{"compound": "In3AlP2N2", "space_group": "#8", "method": "LDA", "density of states within about 0.4 eV of the Fermi level [states/eV per atom]": 0.119}
{"compound": "GaAs", "space_group": "F-43m", "system": "on the lattice of GaP", "method": "SevenNet-0 (machine-learned potential)", "bulk modulus [GPa]": 95, "experiment": "unstrained GaAs (F-43m): bulk modulus 74.8 GPa (single crystal, 300 K, from single-crystal elastic constants)"}
{"compound": "trigonal Te", "space_group": "P3121", "system": "+0.75% biaxial strain in the (11-20) plane", "method": "PET-MAD-S 1.6+D3(BJ) (machine-learned potential)", "remark": "without LO-TO splitting", "highest zone-center phonon [cm-1]": 136, "experiment": "unstrained Te (trigonal, P3121): highest zone-centre phonon 140 cm⁻¹ (300 K, Raman scattering)"}
{"compound": "IrCo2Si6", "space_group": "#164", "method": "PBEsol", "remark": "doubtful: it includes the strain energy of another functional's geometry", "formation energy [eV/atom]": -0.54}
{"compound": "CoPS3", "system": "2D sheet", "method": "PBE", "magnetic moment [μB/atom]": 0.04}
{"compound": "Ni11Zn2O13", "space_group": "#71", "method": "PBE+U", "magnetic moment [μB/atom]": 0.08}
{"compound": "RbAu5", "space_group": "#191", "method": "LDA", "remark": "without LO-TO splitting", "highest zone-center phonon [cm-1]": 182}
{"compound": "SnPbSi6", "space_group": "P-42m", "system": "on the lattice of SnGeSi6", "method": "GFN1-xTB (tight binding)", "remark": "without LO-TO splitting", "highest zone-center phonon [cm-1]": 504}
{"compound": "Zr3Sn", "space_group": "#225", "system": "+4.5% uniaxial strain along [111]", "method": "SevenNet-0 (machine-learned potential)", "remark": "without LO-TO splitting", "highest zone-center phonon [cm-1]": 155}
{"compound": "Si3GeSn2", "space_group": "#44", "method": "LDA", "lowest optical phonon at the zone centre (negative if imaginary) [cm⁻¹]": 53.70}
{"compound": "VSnS4", "space_group": "#164", "system": "+2% uniaxial strain along [1-100], other dimensions held", "method": "PBE+D3(BJ)", "mean distance to the nearest neighbour [Å]": 2.473, "shortest distance from S to its first shell of neighbours [Å]": 2.410, "longest distance from S to its first shell of neighbours [Å]": 2.552}
{"compound": "Mg3Sb2P4", "space_group": "P-43m", "system": "+1.2% biaxial strain in the (001) plane", "method": "PBEsol", "remark": "without LO-TO splitting", "highest zone-center phonon [cm-1]": 314}
{"compound": "HfSeO", "system": "2D sheet, +2% biaxial strain in its plane", "method": "PBEsol", "remark": "doubtful", "energy relative to the unstrained cell [meV/atom]": 12.48}
{"compound": "Sr2ZrRuO6", "space_group": "#87", "system": "+1.6% uniaxial strain along [001]", "method": "PBEsol", "density of states within about 0.2 eV of the Fermi level [states/eV per atom]": 0.263, "spin polarisation near the Fermi level [%]": -95.24, "largest spin moment on one atom [μB]": 1.060, "energy relative to the unstrained cell [meV/atom]": 3.089, "uniaxial stress, positive in tension [GPa]": 4.662}
{"compound": "In2GaP3", "space_group": "#156", "method": "PBEsol", "elastic Debye temperature [K]": 325.8}
{"compound": "ordered Hf0.5Zr0.5C", "space_group": "#123", "method": "r2SCAN", "remark": "without LO-TO splitting", "highest zone-center phonon [cm-1]": 569}
{"compound": "CSi3", "space_group": "#115", "system": "at 6 GPa", "method": "GFN1-xTB (tight binding)", "remark": "without LO-TO splitting", "highest zone-center phonon [cm-1]": 556}
{"compound": "KScHf2O6", "space_group": "Amm2", "system": "at 10 GPa", "method": "PET-MAD-S 1.6 (machine-learned potential)", "volume [Å³/atom]": 13.0}
{"compound": "SmMn2Si2", "space_group": "I4/mmm", "system": "-2% biaxial strain in the (001) plane", "method": "PBEsol", "density of states within about 0.2 eV of the Fermi level [states/eV per atom]": 1.980, "spin polarisation near the Fermi level [%]": 69.55, "largest spin moment on one atom [μB]": 5.344, "energy relative to the unstrained cell [meV/atom]": 6.274, "mean in-plane stress, positive in tension [GPa]": -3.592}
{"compound": "Nd2CuO4", "space_group": "#139", "system": "+4.5% uniaxial strain along [100], other dimensions held", "method": "PBEsol", "mean distance to the nearest neighbour [Å]": 2.163, "shortest distance from Nd to its first shell of neighbours [Å]": 2.304, "longest distance from Nd to its first shell of neighbours [Å]": 2.353}
{"compound": "TaWMo", "space_group": "#42", "system": "+0.8% biaxial strain in the (001) plane", "method": "PET-OMat-S (machine-learned potential)", "volume [Å³/atom]": 16.8}
{"compound": "B2Al3P2As3", "space_group": "Imm2", "method": "PBEsol", "theoretical band gap [eV]": 0.31}
{"compound": "cubic perovskite AgTaO3", "system": "+4.5% biaxial strain in the (001) plane", "method": "PBE", "volume [Å³/atom]": 13.7, "experiment": "unstrained AgTaO3 (R3c): volume 12.10 Å³/atom (diffraction)"}
{"compound": "ordered HgS0.5Se0.5", "space_group": "#156", "system": "-2.4% biaxial strain in the (0001) plane", "method": "LAK", "energy relative to the unstrained cell [meV/atom]": 8.627, "mean in-plane stress, positive in tension [GPa]": -1.901}